Calculated properties

SnN2H2 (I-42d) was studied in HSE06 hybrid DFT, where its calculated minimum direct band gap equals 3.02 eV. Within r2SCAN meta-GGA, monoclinic Cu₃Ge₄As₇ (C2) is found to have a ΔE_f of -0.04 eV atom⁻¹. Within DFT (PBEsol), cubic MnCoRhGe (F-43m) is found to have an average phonon-limited current spin polarization of 94 %, a max. current spin polarization P_max over all directions (e–ph scattering only) of 94 % and an abs(mean current spin polarization), e–ph scattering only of 94 %. tetragonal BaNi₂Sb₂ (I4/mmm) was studied in r2SCAN+rVV10, where its ΔE_f equals -0.59 eV atom⁻¹. tetragonal Li₃MgPt₂Ge₂ (P-4m2) was studied in r2SCAN meta-GGA, where its volume equals 14.2 Å³ per atom. Hg2P2O7·2H2O (P-1) was studied in r2SCAN+rVV10, where its volume equals 10.8 Å³ per atom. As measured, Hg2P2O7·2H2O (P-1) has a volume of 11.19 Å³/atom (diffraction). Within r2SCAN+rVV10, rhombohedral GaAlSe₂ (R3m) is found to have a ΔE_f of -0.75 eV atom⁻¹. cubic Hf₃TiC₃N (Pm-3m) was studied in PBEsol with the coupling to phonons, where its linear specific heat coefficient equals 5.06 mJ/(mol K²). monoclinic CaPt₂B₂ (C2/m) (wavelength: 633, thickness: 10) was studied in DFT (PBEsol), where its lowest plasma energy ħω_p over all polarisations equals 1.55 eV, its photon-energy span of the optically clear window above the lowest-lying plasmon mode equals 0.00 eV, its reflectance at 633 nm equals 18 %, its plasmonic quality factor −ε_1/ε_2 at 633 nm equals 0.00, its lightness L* equals 55 and its a* equals -1. Within r2SCAN meta-GGA, rhombohedral Rb₃Au₃Bi₂ (R-3m) is found to have a crystallographic density D_x of 7.61 g/cm³ and an E_coh per atom of 2.58 eV atom⁻¹. rhombohedral ScZrPS (R3m) was studied in r2SCAN meta-GGA, where its crystallographic density D_x equals 4.51 g/cm³, its energy above the convex hull of competing phases equals 66 meV/atom, its E_coh per atom equals 5.79 eV atom⁻¹ and its density of states at the Fermi level equals 0.45 per eV per atom. Within r2SCAN meta-GGA, cubic Cd₄PdS₄ (P-43m) is found to have a crystallographic density D_x of 5.29 g/cm³, an energy above the convex hull of competing phases of 209 meV/atom, an E_coh per atom of 2.77 eV atom⁻¹ and a density of states at the Fermi level of 0.13 per eV per atom.